How well do first-principles methods describe KGe (P-43n)?

Density
- calculated, r2SCAN: 2.85 g/cm³
- lab: 2.78 g/cm³ (cubic)
- lab: 2.85 g/cm³ (cubic, X-ray density)

Volume
- calculated, r2SCAN: 32.49 Å³/atom
- lab: 32.65 Å³/atom (296 K, diffraction)